Computed values

At the PBE+rVV10L level, 2H-tungsten telluride (-1.5% (0001) biaxial strain) shows an average volume per atom of 25.0 A^3/atom.
According to r2SCAN+rVV10, InGa3S4 (P3m1) (+2% (0001) biaxial strain) has an average volume per atom of 23.3 A^3/atom.
At the PBEsol level, CoNi3GeSi3 (Pm) (at a pressure of 1.5 GPa) shows an average volume per atom of 11.9 A^3/atom.
According to non-SCC DFTB (tight binding), silicon dioxide (SiO2) (P6322) (at a pressure of 4 GPa) has an average volume per atom of 13.4 A^3/atom. Experimentally, SiO2 (P3221) at ambient pressure has a volume of 12.57 Å³/atom (diffraction).
At the PBEsol level, Na2HfMoO6 (R3) (uniaxially strained by +1.5% along [1-100]) shows an average volume per atom of 11.9 A^3/atom.
At the optB88-vdW level, In2AsSb (P-4m2) shows an average volume per atom of 26.9 A^3/atom.
At the r2SCAN level, zincblende cadmium telluride (+1.5% (001) biaxial strain) shows an average volume per atom of 35.6 A^3/atom. Experiment gives unstrained CdTe (F-43m) a volume of 34.01 Å³/atom (diffraction).
According to MACE-MPA-0 (machine-learned potential), VMoN2 (P63/mmc) has an average volume per atom of 9.4 A^3/atom.
At the PBE level, MgSiSb2 (Pna21) shows an average volume per atom of 31.1 A^3/atom.
At the MACE-MPA-0 (machine-learned potential) level, CrFeB8 (P2/m) (uniaxially strained by -3% along [100]) shows an average volume per atom of 7.2 A^3/atom.
According to PBE+D3(BJ), InGa2AlSe4 (P3m1) (+2% (0001) biaxial strain) has an average volume per atom of 26.4 A^3/atom.
At the PET-OMAD-S (machine-learned potential) level, BaSrHgAs2 (P3m1) shows an average volume per atom of 29.8 A^3/atom.
At the PBE+U level, EuLa3Pt5As8 (Amm2) shows an average volume per atom of 22.1 A^3/atom.
According to EAM (force field), AgCu2Co2 (R3m) has an average volume per atom of 12.9 A^3/atom.
At the PBEsol level, gallium(II) sulfide (GaS) (I4/mcm) (at a pressure of 2 GPa) shows an average volume per atom of 19.1 A^3/atom. As measured, GaS (P63/mmc) at ambient pressure has a volume of 21.57 Å³/atom (diffraction).
At the RPBE level, aluminium tantalate (AlTaO4) (P-4m2) (at a pressure of 6 GPa) shows an average volume per atom of 9.9 A^3/atom. In the lab, AlTaO4 (C2/m) at ambient pressure shows a volume of 11.73 Å³/atom (diffraction).
At the PET-OMat-S (machine-learned potential) level, Hf3ScN4 (Pm-3m) shows an average volume per atom of 11.6 A^3/atom.
At the MACE-MPA-0 (machine-learned potential) level, AuNiSn2 (P-6m2) (-3.6% (0001) biaxial strain) shows an average volume per atom of 20.0 A^3/atom.
At the PET-OMAD-S (machine-learned potential) level, MgLiSn (F-43m) shows an average volume per atom of 21.5 A^3/atom.
According to LDA, titanium monosilicide (TiSi) (Cmmm) has an average volume per atom of 13.8 A^3/atom.
At the PBEsol level, BaRhAgAs2 (I-4m2) shows an average volume per atom of 21.5 A^3/atom.
According to PBEsol, BCT-zinc(II) oxide (+2% (001) biaxial strain) has an average volume per atom of 12.6 A^3/atom. In the lab, unstrained ZnO (P63mc) shows a volume of 11.80 Å³/atom (diffraction).
At the PBEsol level, Cd2SeTe (P3m1) shows an average volume per atom of 31.2 A^3/atom.
According to PBE, rocksalt silver(I) chloride (at a pressure of 1 GPa) has an average volume per atom of 21.7 A^3/atom. Measurements on AgCl (Fm-3m) at ambient pressure find a volume of 21.33 Å³/atom (diffraction).
At the PBEsol level, Ba2HfTiO6 (Pmm2) shows an average volume per atom of 13.7 A^3/atom.
At the PBE+D3(BJ) level, MoReSe4 (P-6m2) (at a pressure of 1.5 GPa) shows an average volume per atom of 18.8 A^3/atom.
At the AM05 level, WGeSi (Amm2) (uniaxially strained by +1% along [010]) shows an average volume per atom of 14.1 A^3/atom.
At the PET-MAD-S 1.6 (machine-learned potential) level, antifluorite lithia (at a pressure of 8 GPa) shows an average volume per atom of 7.4 A^3/atom. Measurements on Li2O (Fm-3m) at ambient pressure find a volume of 8.18 Å³/atom (diffraction).
At the rev-vdW-DF2 level, Heusler Rh2CuSn shows an average volume per atom of 15.2 A^3/atom. Experiment gives it a volume of 14.51 Å³/atom (diffraction).
At the PBEsol level, YGaO3 (R-3) (R-3 order with 43% unlike pairs) shows an average volume per atom of 12.1 A^3/atom.
At the LAK level, beta-brass (ZnCu) shows an average volume per atom of 13.2 A^3/atom. In experiments on ZnCu (Pm-3m), the volume is 12.77 Å³/atom (diffraction).
At the LDA level, AlBN2 (Cm) shows an average volume per atom of 8.8 A^3/atom.